dhcp Al in P63/mmc / optB88-vdW / atomic volume: 17.2 Å³ per atom [measured: Al (Fm-3m): volume = 16.60 Å³/atom (diffraction)]
YAlN2 in P-4m2, #115 / PET-MAD-S 1.6 (machine-learned potential) / atomic volume: 14.0 Å³ per atom
PtNi3Si4 in Cmc21, -1.6% uniaxial strain along [010] / DFT-PBE / atomic volume: 13.0 Å³ per atom
Ge3Si in P-6m2, #187 / DFT-PBEsol / atomic volume: 22.2 Å³ per atom
PbZnS2 in P3m1, #156 / DFT-PBE / atomic volume: 27.0 Å³ per atom
CaF2-type NiSi2, -2.4% uniaxial strain along [001] / GFN1-xTB (tight binding) / atomic volume: 15.0 Å³ per atom [measured: unstrained NiSi2 (Fm-3m): volume = 13.17 Å³/atom (diffraction)]
InGa2N3 in C2221, #20 / DFT-PBEsol / atomic volume: 12.6 Å³ per atom
beta-TaNO in P21/c, +0.75% uniaxial strain along [100] / DFT (LDA) / atomic volume: 10.5 Å³ per atom [measured: unstrained TaNO (P21/c): volume = 10.76 Å³/atom (diffraction)]